Computed values

We ran r2SCAN+DMFT on the frontier bands at 600 K, paramagnetic on layered perovskite Sr2MoO4 (I4/mmm) (bands: r2scan, kelvin: 600) and found that its paramagnetic DMFT energy gap in a low-energy model of the frontier bands is 0.0 eV. As measured, Sr2MoO4 (I4/mmm) has a band gap of 0 eV (a metal, no gap).